According to vdW-DF, Sc5YN6 [C2/m, #12] (remark: doubtful: the gap is so narrow that the bands may be crossed or inverted) has a calculated smallest direct gap of 0.422 eV.

According to GGA-PBEsol, CsKAgInCl6 [P42/mmc, #131] (remark: doubtful: the gap is so narrow that the bands may be crossed or inverted) has a calculated smallest direct gap of 0.751 eV.

According to GW (G₀W₀@PBE), lanthanum copper oxysulfide [P4/nmm, #129] (ε_biax = +2% in the (001) plane) has a calculated smallest direct gap of 2.696 eV. Experimentally, unstrained LaCuOS (ZrCuSiAs type, P4/nmm) has a band gap of 3.1 eV.

At the HSEsol level, SnSi2O6 [C222, #21] shows a calculated smallest direct gap of 5.086 eV.

According to GGA-PBEsol, InGaO3 [R32] (-1.5% biaxial strain in the (10-10) plane) has a calculated smallest direct gap of 1.615 eV. Experiment gives unstrained InGaO3 (β-Ga2O3 type, C2/m) a band gap of 3.3 eV (approximate).

According to r²SCAN, ScInAlGaN4 [Imma] (+1.6% biaxial strain in the (010) plane) has a calculated smallest direct gap of 2.570 eV.

At the GGA-PBE level, a sheet of GeSnI4 (-1.5% biaxial strain in its plane) shows a calculated smallest direct gap of 2.360 eV.

According to r2SCAN0, ScCu2GaO4 [P-3m1, #164] has a calculated smallest direct gap of 4.757 eV.

According to HSE06, LuCuNBr [P3m1, #156] (lattice fixed to that of LuCuNI) has a calculated smallest direct gap of 3.385 eV.

According to TPSS, silica [P3121, #152] (pressurized to 5 GPa) has a calculated smallest direct gap of 6.477 eV. Experiment gives SiO2 (P42/mnm) at ambient pressure an optical gap of 8.75 eV (single crystal, 290 K, optical absorption threshold).

At the HSE06 level, mercury telluride [P3221, #154] shows a calculated smallest direct gap of 0.958 eV. When HgTe (F-43m) is measured, the band gap is 0 eV (a semimetal, at an unstated temperature).

At the HSE06 level, ordered Cd0.5Zn0.5O [R3m, #160] shows a calculated smallest direct gap of 1.228 eV.

At the HSE06 level, CaZnO2 [P3m1, #156] (ε_biax = -4.5% in the (11-20) plane) shows a calculated smallest direct gap of 3.239 eV.

At the PBE+D3(BJ) level, ordered MoS1.25Se0.75 [Pm, #6] shows a calculated smallest direct gap of 1.199 eV.

At the LDA+U level, fluorite cadmium fluoride [Fm-3m, #225] shows a calculated smallest direct gap of 3.353 eV. In experiments on CdF2 (Fm-3m), the smallest direct gap is 8.7 eV.

At the HSE06 level, ordered In0.5Ga0.25Al0.25As [Pmm2, #25] shows a calculated smallest direct gap of 1.125 eV.

At the GLLB-SC level, Sc2GeSb2Se7 [P-3m1, #164] ((0001) biaxial strain, ε_∥ = +1.5%, ε_⊥ = 0) shows a calculated smallest direct gap of 0.935 eV.

According to GW (G₀W₀@PBE), NbNO [I41md, #109] has a calculated smallest direct gap of 2.192 eV. Experiment gives NbNO (P21/c) an optical gap of 2.1 eV (at an unstated temperature, on a film).

According to GGA-PBEsol, ordered ZnSe0.5Te0.5 [Pm, #6] ((001) biaxial strain, ε_∥ = -2.25%, ε_⊥ = 0) has a calculated smallest direct gap of 1.062 eV. In experiments on unstrained ZnSe0.5Te0.5 (alloy, F-43m), the band gap is 2.12 eV.

At the HSE06@PBE level, CaAl2HfO6 [P4/mmm, #123] shows a calculated smallest direct gap of 4.803 eV.

At the GLLB-SC level, ZrTiO4 [P-421m] shows a calculated smallest direct gap of 4.490 eV. Experimentally, ZrTiO4 (alloy, Pbcn) has a band gap of 3.65 eV (diffuse reflectance at room temperature).

At the GW (G₀W₀@PBE) level, rocksalt sodium iodide (pressurized to 1.5 GPa) shows a calculated smallest direct gap of 5.752 eV. In the lab, NaI (Fm-3m) at ambient pressure shows a band gap of 5.9 eV (300 K, Tl-activated scintillator).

At the HSE06@PBE level, InGa4AlN6 [Cm, #8] (ε = +2% along [100], all other strain components zero) shows a calculated smallest direct gap of 2.737 eV.

At the LAK level, GeSi4C5 [R3m] shows a calculated smallest direct gap of 3.993 eV.